DFT results

Q: What does SCAN+rVV10 give for rhombohedral Sc2SeTe (space group No. 166) (remark: doubtful: it includes the strain energy of another functional's geometry)?
A: The formation energy from the elements is -1.5 eV atom⁻¹.

Task: estimate the MS1 result for tetragonal Ba2MgS2Cl2 (space group No. 139).
Answer: conduction-band effective mass 0.82 mₑ

Q: What does revTPSS give for trigonal GeSn2 (space group No. 156) (+4.5% uniaxial deformation along [0001], cell otherwise fixed)?
A: The density of states within about 0.4 eV of the Fermi energy is 0.167 states/eV per atom.

Task: estimate the LDA+U result for tetragonal MoO2.
Answer: cell volume per atom 11 Å3/atom
As measured, MoO2 (P42/mnm) has a volume of 11.02 Å³/atom (diffraction).